First-principles data

B(iPr)(SMe)2, 250 °C | Our DFT code (PBE-D3) | energy change for the reaction on oxide -0.43 eV | log10 selectivity towards oxide -0.26
indium orthoarsenate (InAsO$_4$) (P2/c, monoclinic), (0 1 0) slab | HSE06, with the vacuum from r²SCAN+rVV10 | IP_HSE06 9.74 eV | electron affinity χ calculated with HSE06 6.57 eV
CuHgSBr (Pbam, orthorhombic) | hybrid DFT (HSE06) | theoretical E$_g$^dir 1.64 eV
(11$\bar{2}$1) ScCuGe surface (P$\bar{6}$2m, hexagonal) | DFT (r2SCAN) (remark: on the CuGe side of (11−21), nearest to Cu and Sc) | E$_{FS}$(CH$_4$ dissociation, adjacent fragments, r²SCAN) 0.28 eV
CeOSe (P4/nmm) | DFT (r2SCAN) | formation energy from the elements -2.9 eV/atom
potassium molybdate(VI) (K$_2$MoO$_4$) (C2/m, monoclinic) | DFT (r2SCAN) | ρ$_{calc}$ 3.12 g/cc | E$_{hull}$ (compound itself excluded from the hull) -135 meV atom⁻¹ | cohesive energy 4.95 eV/atom; vs expt.: density 3.105 g/cm³ (monoclinic, X-ray powder diffraction)
calcium in Al$_{18}$Ga$_{18}$N$_{36}$ | VASP (PBE+U) | defect level position above E$_v$ 1.005 eV | hole capture barrier height 0.128 eV | log₁₀ of the hole capture coefficient C$_p$ -6.78 cm³/s | peak temperature in the DLTS spectrum 457 K
BaSc$_2$Se$_4$ (Pnma, orthorhombic) | r²SCAN+rVV10 | atomic volume 26 Å³/atom
dibarium silicide (Ba$_2$Si) (Pnma, orthorhombic), (2 1 0) slab | r²SCAN+rVV10 | surface energy 0.7 J m-2
MoN2 (R3m), (0001) surface | DFT (r2SCAN) | surface energy 0.1 J m-2
Mg2Ni5CuB (P4/mmm) | DFT (r2SCAN) | atomic volume 11 Å³/atom
SrHg$_2$F$_6$ (Immm, orthorhombic) | DFT (r2SCAN) | ρ$_{calc}$ 7.48 g/cc | E$_{hull}$ (compound itself excluded from the hull) 7 meV atom⁻¹ | cohesive energy 3.37 eV/atom
(111)-oriented silicon fully capped with OH and NC groups in a 2:1 ratio | Our DFT code (r²SCAN) | IP 5.88 eV | surface electron affinity 5.12 eV
zinc(II) sulfide (ZnS) (P4/nmm, tetragonal) | r²SCAN+rVV10 | atomic volume 19 Å³/atom; vs expt.: ZnS (P63mc): volume 19.81 Å³/atom (diffraction)
(1 1 1) LiMgTa$_4$O$_{12}$ surface (Pmmm, orthorhombic) | DFT (r2SCAN) | surface energy 1.4 J m-2
ramsdellite titanium(IV) oxide (Pnma, orthorhombic) | hybrid DFT (HSE06) | theoretical E$_g$^dir 4.28 eV; vs expt.: TiO2 (anatase, I41/amd): smallest direct gap 3.5 eV